DFT results

formula & space group & system & expt. & functional & remark & result \\
\hline
orthorhombic TiTaSi$_{2}$ & Cmmm, no. 65 & biaxial ε$_{∥}$ = -0.8%, (010) plane & - & PET-OMAD-S (machine-learned potential) & - & lowest optical phonon frequency at Γ (imaginary shown as negative) -67.17 1/cm \\
trigonal NiCaLiF$_{6}$ & P-31c, no. 163 & - & - & PBE+U & - & ΔE$_{f}$ -3.01 eV/atom \\
orthorhombic Hf$_{3}$Mg$_{2}$Ba$_{3}$As$_{10}$ & Amm2, no. 38 & - & - & PET-OMat-S (machine-learned potential) & - & ΔE$_{f}$ -0.58 eV/atom \\
monoclinic ordered Al$_{0.5}$Ga$_{0.5}$P$_{0.5}$As$_{0.25}$Sb$_{0.25}$ & Cm, no. 8 & biaxial ε$_{∥}$ = -1.5%, (100) plane & - & PBEsol & - & calculated E$_{g}$ 0.50 eV \\
Pt2Si & I4/mmm & +1% biaxial strain in the (001) plane & unstrained Pt2Si (I4/mmm): volume 15.49 Å³/atom (diffraction) & PBEsol & - & atomic volume 15.4 Å³ per atom \\
TiMo2Al & Fm-3m & on the lattice of TiRu2Al & - & r2SCAN & - & N(E) within ~0.2 eV of E$_{F}$ 1.161 states/eV per atom; average v$_{F}$ 3.777 10⁵ m/s \\
tetragonal TaZrC$_{2}$ & P4/mmm, no. 123 & - & - & MACE-MPA-0 (machine-learned potential) & - & ΔE$_{f}$ -0.78 eV/atom \\
Ba3CaBr8 & Pm-3m & - & - & PET-MAD-S 1.6+D3(BJ) (machine-learned potential) & - & B$_{0}$ 30 GPa \\
2H-cuprous aluminate & P6$_{3}$/mmc, no. 194 & - & CuAlO2 (delafossite, R-3m): highest zone-centre phonon 767 cm⁻¹ (powder, Raman spectroscopy) & PBE & without LO-TO splitting & highest-frequency Γ mode without LO–TO splitting 814 1/cm \\
tetragonal ordered MgS$_{0.5}$Se$_{0.5}$ & P4/mmm, no. 123 & uniaxial strain ε = -1.5% along [110] & - & MACE-MPA-0 (machine-learned potential) & - & atomic volume 19.2 Å³ per atom \\
cubic scandium arsenide (ScAs) & F-43m, no. 216 & - & ScAs (Fm-3m): volume 20.39 Å³/atom (diffraction) & r2SCAN & - & atomic volume 28.3 Å³ per atom \\
312 MAX phase Ti$_{3}$C$_{2}$Ge & - & biaxial ε$_{∥}$ = +0.75%, (0001) plane & unstrained Ti3C2Ge (MAX phase, P63/mmc): band gap 0 eV (a metal, no gap) & PBE & - & calculated E$_{g}$ 0.00 eV \\
tetragonal ordered Zr$_{0.25}$Ti$_{0.75}$O$_{2}$ & P-4m2, no. 115 & uniaxial strain ε = -1.5% along [110] & - & GFN1-xTB (tight binding) & - & atomic volume 10.9 Å³ per atom \\
Pt$_{2}$SnS$_{2}$Te$_{3}$Se & - & 2D sheet, ε = +2.4% along the shortest lattice translation, zero transverse strain & - & PBEsol & doubtful & IP 5.36 eV \\
tetragonal Al$_{2}$NiRu & P4/mmm, no. 123 & uniaxial ε_[001] = +3.6%, ε$_{⊥}$ = 0 & - & LAK & - & DOS at the Fermi level 0.358 states/eV per atom; average v$_{F}$ 5.096 10⁵ m/s \\
NaMoO2 & R-3m & +2.4% biaxial strain in the (0001) plane & - & WC & - & calculated E$_{g}$ 0.00 eV \\
CaMn2Te3 & P-3m1 & - & - & r2SCAN & not the ground state & atomic volume 27.5 Å³ per atom \\
NaCl-type barium telluride & - & uniaxial strain ε = +1.2% along [001] & - & PBE+D3(BJ) & - & calculated minimum vertical band gap 1.886 eV \\
cubic Cd$_{2}$Mg & Fd-3m, no. 227 & - & - & PBE & - & calculated E$_{g}$ 0.00 eV \\
InAlO3 & Pm-3m & - & - & PBEsol & - & N(E) within ~0.2 eV of E$_{F}$ 0.232 states/eV per atom \\
hexagonal BAl$_{2}$N$_{3}$ & P6$_{3}$mc, no. 186 & - & - & r2SCAN & - & electron effective mass m* 0.49 m_0 \\
orthorhombic Ag$_{3}$Pd & Pnnm, no. 58 & - & - & EAM (force field) & - & atomic volume 16.4 Å³ per atom \\
rhombohedral silver antimony sulfide (AgSbS$_{2}$) & R3m, no. 160 & - & AgSbS2 (phase not stated): band gap 1.73 eV & PBE & - & calculated E$_{g}$ 0.40 eV \\
tetragonal ordered Ba$_{0.5}$Sr$_{0.5}$NbO$_{3}$ & P4/mmm, no. 123 & biaxial ε$_{∥}$ = +3%, (100) plane & - & PBE & doubtful & energy difference ΔE with respect to the unstrained lattice 26.41 meV per atom \\
orthorhombic ordered Si$_{0.5}$Ge$_{0.5}$ & Imm2, no. 44 & - & - & Tersoff (force field) & - & Voigt–Reuss–Hill shear modulus 56.19 GPa; modulus of elasticity (Hill average) 138.5 GPa \\
triclinic TiZnLi$_{2}$H$_{8}$ & P-1, no. 2 & at a pressure of 5 GPa & - & PBEsol & - & lattice parameter along the a axis 5.003 angstrom; unit-cell edge length b 5.417 angstrom; c-axis lattice parameter 6.515 angstrom; mass density 2.700 g cm⁻³; average distance from each atom to its closest neighbor 1.761 angstrom \\
orthorhombic ordered CdSe$_{0.75}$Te$_{0.25}$ & Pmm2, no. 25 & - & - & PBE0 & - & calculated minimum vertical band gap 1.778 eV \\
RuMnCl6 & - & sheet & - & PBEsol & doubtful & IP 6.07 eV \\
trigonal MoHf$_{5}$C$_{4}$ & P-3m1, no. 164 & - & - & r2SCAN & doubtful: it includes the strain energy of another functional's geometry & ΔE$_{f}$ -0.66 eV/atom \\
Sn3SiC4 & P-43m & -2.4% biaxial strain in the (001) plane & - & PBE & - & atomic volume 14.3 Å³ per atom \\
Ge2InTaO6 & P4/mmm & - & - & MACE-MPA-0 (machine-learned potential) & - & atomic volume 13.8 Å³ per atom \\
NiSi & P4/mmm & - & NiSi (Pnma): band gap 0 eV (metallic, no gap) & PBE+SOC & - & calculated E$_{g}$ 0.00 eV \\